{"compound": "α-elemental tin", "space_group": "Fd-3m", "system": "uniaxial strain ∥ [001]: +0.8%", "method": "PET-OMAD-S (machine-learned potential)", "remark": "without LO-TO splitting", "top zone-centre optical mode [1/cm]": 184, "lab value": "Sn (alpha-Sn, diamond structure, Fd-3m): highest zone-centre phonon = 197 cm⁻¹ (film, Raman spectroscopy)"}
{"compound": "CdPb3S4", "space_group": "R-3m", "method": "PET-OMat-S (machine-learned potential)", "average volume per atom [Å3/atom]": 25.4}
{"compound": "TaMo3S8", "space_group": "Imm2", "system": "+1.5% biaxial strain in the (010) plane", "method": "GFN1-xTB (tight binding)", "remark": "doubtful: it relaxed to a cell whose proportions differ from the given one's by over 8%", "average volume per atom [Å3/atom]": 17.9}
{"compound": "HgZnSe2", "space_group": "R3m", "method": "PBEsol", "minimum optical phonon frequency ω_min at the Γ point (imaginary modes negative) [1/cm]": 31.01}
{"compound": "strontium hafnium oxide", "space_group": "P63/mmc", "method": "r2SCAN", "effective mass of electrons [m0]": 0.59}
{"compound": "palladium monosilicide", "space_group": "P213", "method": "PET-OMAD-S (machine-learned potential)", "Voigt–Reuss–Hill shear modulus [GPa]": 35.18, "isotropic Young's modulus in the Voigt–Reuss–Hill (VRH) scheme [GPa]": 98.73, "elastic stiffness c11 [GPa]": 212.2, "elastic stiffness c12 [GPa]": 148.6, "elastic stiffness c44 [GPa]": 37.63, "ν (Hill average)": 0.403}
{"compound": "Mo3WS8", "space_group": "Imm2", "method": "MACE-MPA-0+D3(BJ) (machine-learned potential)", "E_form [eV per atom]": -0.98}
{"compound": "ZrGeSi2O8", "space_group": "P2/m", "system": "+2% biaxial strain in the (100) plane", "method": "PBEsol", "computed VBM–CBM gap [eV]": 1.47}
{"compound": "wurtzite AlAs", "space_group": "P63mc", "system": "+1.5% shear strain between [0001] and [11-20]", "method": "PBEsol", "minimum optical phonon frequency ω_min at the Γ point (imaginary modes negative) [1/cm]": 67.03, "mean clamped-ion dielectric constant": 9.588, "lab value": "unstrained AlAs (zinc-blende, F-43m): electronic permittivity = 8.2"}
{"compound": "SnGe", "space_group": "I-4m2", "system": "biaxially strained by +1% in the (110) plane, cell otherwise fixed", "method": "PET-OMAD-S (machine-learned potential)", "strain energy [meV atom⁻¹]": 1.964, "average in-plane stress (tensile positive) [GPa]": 1.338}
{"compound": "zinc indate", "space_group": "Pnma", "system": "6 GPa", "method": "HSE06@PBE", "computed direct band gap [eV]": 2.254}
{"compound": "SnSiO4", "space_group": "Pmn21", "system": "biaxially strained by +1.2% in the (001) plane", "method": "rigid-ion Morse (force field)", "average volume per atom [Å3/atom]": 10.3}
{"compound": "Sn2CGe", "space_group": "R3m", "system": "biaxially strained by +2.25% in the (0001) plane, cell otherwise fixed", "method": "revPBE", "remark": "doubtful", "Fermi velocity averaged over the Fermi surface [10⁵ m/s]": 4.245}
{"compound": "V3La2K2O10", "space_group": "I4/mmm", "method": "PBE", "E_form [eV per atom]": -2.69}
{"compound": "tetragonal copper monoiodide", "system": "uniaxial strain ∥ [110]: +2%", "method": "LDA", "strain energy [meV atom⁻¹]": 0.285, "σ_uniaxial (tensile > 0) [GPa]": 0.213}
{"compound": "Mo2Zr4CN", "space_group": "P-3m1", "method": "PET-MAD-S 1.6 (machine-learned potential)", "average volume per atom [Å3/atom]": 16.3}